DFT (PBEsol) run on 4H-Ag in P6_3/mmc, (0001) face, d_slab = 7.0 Å finished: average nearest-neighbor distance = 2.852 Å, slab thickness between the outermost nuclei = 4.640 Å, minimum nearest-neighbour distance = 2.852 Å
PW91 run on FeB-type HfSi, (001) face, d_slab = 10.4 Å (remark: doubtful: it includes the strain energy of another functional's geometry) finished: surface energy γ = 2.29 J m⁻²
DFT-LDA run on AlB2-type MgB2 in P6/mmm finished: unit-cell parameter a = 3.039 Å, c lattice constant = 3.463 Å [observed: a = 3.083, c = 3.521 Å]
DFT (PBEsol) run on calcite-type AlBO3 in R-3c, Si(Al) defect, 1 out of 8 finished: total magnetic moment per cell = 1 μ_B, maximum local spin moment = 0.257 μ_B
HSEsol run on marcasite-type RuP2, (110) face, d_slab = 7.7 Å finished: calculated VBM–CBM gap = 0.00 eV [observed: bulk RuP2 (Pnnm): band gap 1.0 eV (powder, 300 K, handbook value)]
revPBE run on Au9Cd3Sn2Pb in R3 finished: electronic DOS in a window of about ±0.4 eV centered on the Fermi energy = 0.313 states/eV per atom
RPBE+D3 run on SiS2 in P4_2/nmc, atomically thin sheet, number of layers: 3 finished: CBM effective mass = 0.28 mₑ
SevenNet-0 (machine-learned potential) run on ScAlN2 in Cm finished: formation energy = -1.50 eV atom⁻¹
DFT (PBE) run on CoPdGeSi in P2_1, (100) face, d_slab = 4.7 Å finished: calculated VBM–CBM gap = 0.00 eV
PET-OMat-S+D3(BJ) (machine-learned potential) run on Al2GaB3N3P3 in P31m finished: volume = 11.5 Å³ per atom
AM05 run on alpha-LiAlO2 in R-3m, (11-20) surface, 14.0 Å film (remark: doubtful: it includes the strain energy of another functional's geometry) finished: surface energy γ = 2.07 J m⁻²
GFN1-xTB (tight binding) run on MoWSe4 in P-3m1 (remark: doubtful: it relaxed to a cell whose proportions differ from the given one's by over 8%) finished: calculated widest gap in the density of states around EF = 0.972 eV, calculated energy separation between the highest filled and lowest empty states = 0.972 eV [observed: Mo0.5W0.5Se2 (monolayer, P63/mmc): optical gap 1.57 eV (monolayer, 300 K, photoluminescence)]
DFT (PBE) run on Ru2GeSi in P2_1 finished: unit-cell parameter a = 4.807 Å, lattice parameter b = 4.816 Å, c lattice constant = 4.824 Å, crystal density = 9.006 g/cm^3, average nearest-neighbor distance = 2.432 Å, β angle of the conventional unit cell = 90.96 °
DFT (r2SCAN) run on GeSi4C4Sn in P3m1, Va(C)^{0} defect (site 3 of 4), supercell of 30 atoms finished: mean radial shift ⟨Δr⟩ of the defect's first neighbours (negative if inward) = -0.195 Å, greatest distance moved by any host atom = 1.039 Å
TPSS run on HfZr2TiSi4 in Pm, Nb(Zr) defect (site 4 of 4), 25% Nb doping finished: electronic DOS in a window of about ±0.4 eV centered on the Fermi energy = 0.361 states/eV per atom
AM05 run on fluorite-type PtSn2, (111) face, d_slab = 14.9 Å finished: vacuum work function = 4.06 eV
DFT (r2SCAN) run on Ba6N2AsP in Fm-3m finished: crystal density = 5.065 g/cm^3, average nearest-neighbor distance = 2.921 Å, unit-cell parameter a = 10.79 Å, mean separation ⟨d⟩ between arsenic and its 12 closest neighbors = 3.815 Å, mean separation ⟨d⟩ between phosphorus and its 12 closest neighbors = 3.815 Å
HSE06@PBE run on In3Se2S in Cm, sheet, 2 layers finished: IP = 6.16 eV
rVV10 run on HfZrS3Te in Cm, atomically thin sheet, number of layers: 2 finished: energy of cleavage = 0.36 J m⁻²
PW91 run on RuNi in R-3m, (10-10) face, d_slab = 5.3 Å finished: electronic DOS in a window of about ±0.2 eV centered on the Fermi energy = 1.995 states/eV per atom
DFT (PBE) run on NiPt in C2/m, (100) face, d_slab = 4.4 Å finished: average nearest-neighbor distance = 2.575 Å, slab thickness between the outermost nuclei = 2.230 Å, minimum nearest-neighbour distance = 2.571 Å
DFT (PBE) run on Sb2SeTe2 in Pm (remark: doubtful: the gap is so narrow that the bands may be inverted) finished: direction-averaged hole mass mh (harmonic mean) = 0.232 mₑ
WC run on GaAlNAs in R3m, In(Al) defect, 1 out of 7 (remark: doubtful: it includes the strain energy of another functional's geometry) finished: substitution energy = 0.72 eV
DFT (PBEsol) run on GaAl4As4P in I-4 finished: crystal density = 3.775 g/cm^3, average nearest-neighbor distance = 2.415 Å, unit-cell parameter a = 8.908 Å, c lattice constant = 5.635 Å, mean separation ⟨d⟩ between arsenic and its 4 closest neighbors = 2.455 Å, mean separation ⟨d⟩ between phosphorus and its 4 closest neighbors = 2.379 Å